First-principles data

Calculations on La3Cu2S2 [R-3m] with r²SCAN yield a crystallographic density D_x of 6.05 g/cc, a signed distance to the hull of all other phases (positive above) of 37 meV/atom, an energy of cohesion of 5.08 eV/atom and a Fermi-level density of states of 0.81 per eV per atom.

Calculations on K2GeTeO6 [#163] with HSE06 yield a calculated minimum direct band gap of 4.96 eV.

With r²SCAN, we obtain for Pd3Ge [#82] an E_form of -0.42 eV/atom.

With r²SCAN, we obtain for TiFeRuAl [#129] an E_form of -0.55 eV/atom.

Calculations on Er(OH)2Cl [#11] with vdW-DF-cx (remark: 4f moments left out) yield a net sheet magnetisation of a free-standing layer of 0 μB per nm².

Calculations on EuPdO2 [P4/mmm] with r²SCAN yield a crystallographic density D_x of 8.82 g/cc, a signed distance to the hull of all other phases (positive above) of 196 meV/atom, an energy of cohesion of 4.94 eV/atom and a Fermi-level density of states of 1.19 per eV per atom.

Calculations on BaSr3Mn4O12 [#187] with r2SCAN+U yield a crystallographic density D_x of 5.64 g/cc and a signed distance to the hull of all other phases (positive above) of 15 meV/atom.

With r2SCAN+U, we obtain for kotoite-type manganese orthoborate a volume per atom of 10.5 Å³ per atom. When Mn3(BO3)2 (Pnnm) is measured, the volume is 10.44 Å³/atom (diffraction).

With r²SCAN, we obtain for LiCoO2 [P-1] (remark: the magnetic order is undecided) a net magnetic moment μ of 0.25 Bohr magnetons per atom.

With r²SCAN, we obtain for Os2VAl [#225] a crystallographic density D_x of 14.12 g/cc, a signed distance to the hull of all other phases (positive above) of -96 meV/atom, an energy of cohesion of 6.70 eV/atom and a Fermi-level density of states of 0.16 per eV per atom.

Calculations on Rb2AgAuSe2 [#10] with r²SCAN yield a net magnetic moment μ of 0.00 Bohr magnetons per atom.

Calculations on AuGaTe2 [#122] with r²SCAN yield an E_form of -0.27 eV/atom.

With r2SCAN+U, we obtain for KCoIO6 [Ama2] a volume per atom of 14.4 Å³ per atom.

Calculations on Ba2Hg4CdIn [#166] with r²SCAN yield a volume per atom of 29.2 Å³ per atom.

Calculations on MoTeS [I-4m2] with r2SCAN+D4 yield a volume per atom of 22.4 Å³ per atom.

With r2SCAN+rVV10, we obtain for thallium chloride (TlCl) [#63] a net magnetic moment μ of 0.00 Bohr magnetons per atom.